DFT results

compound, space group, case, functional, remark, result, expt.
NiSnF6, R-3, -, r²SCAN+SOC, -, maximum atom-resolved spin moment 1.790 μ_B; maximum on-site orbital magnetic moment (absolute value) 0.089 μ_B, -
MnBeZn2O4, I-42m, -, PBEsol+SOC, -, maximum atom-resolved spin moment 4.317 μ_B; maximum on-site orbital magnetic moment (absolute value) 0.001 μ_B, -
AuO2F6, P-1, external pressure of 2 GPa, B3LYP, -, maximum atom-resolved spin moment 0.325 μ_B, -
CrAlCl6, R-3, -, PBEsol+U+SOC, -, maximum atom-resolved spin moment 3.124 μ_B; maximum on-site orbital magnetic moment (absolute value) 0.028 μ_B, -
Mg3VO4, P2/c, (100)-plane biaxial strain: -3.6%, DFT-r2SCAN, -, maximum atom-resolved spin moment 2.205 μ_B; mean in-plane stress σ_∥ (positive = tensile) -15.31 GPa, -
Sr2CrO2Cl2, I4/mmm, at the lattice parameters of Sr2CoO2Cl2, r²SCAN+rVV10, -, maximum atom-resolved spin moment 3.156 μ_B, -
CrGaNbVO8, Cm, -, B3PW91, -, maximum atom-resolved spin moment 2.839 μ_B, -
TiCrSn2O8, Immm, -, DFT-r2SCAN, -, maximum atom-resolved spin moment 1.846 μ_B, -
Cd2MnS3, P63mc, -, r²SCANh, not the ground state, maximum atom-resolved spin moment 4.508 μ_B, -
CaCoOS, Cmc21, -, DFT (LDA), -, maximum atom-resolved spin moment 1.887 μ_B, "CaCoOS (P63mc): ordered moment 2.72 μB (for Co, 8 K, neutron powder diffraction)"
Sc2MnNbO7, Cm, -, DFT-HSE06, -, maximum atom-resolved spin moment 3.335 μ_B, -
Cu6SiO8, F-43m, -, sX-LDA, -, maximum atom-resolved spin moment 0.791 μ_B, -
CrAlS3, Cmc21, -, PBEsol+SOC, -, maximum atom-resolved spin moment 2.881 μ_B; maximum on-site orbital magnetic moment (absolute value) 0.022 μ_B, -
CoSi2N2S2, C2/m, external pressure of 2 GPa, HSEsol, -, maximum atom-resolved spin moment 1.043 μ_B, -
AgNi2AlO4, I-42m, -, PBEsol+U, -, maximum atom-resolved spin moment 1.634 μ_B, -
TiMnSn2O8, Immm, -, rVV10+U, -, maximum atom-resolved spin moment 3.049 μ_B, -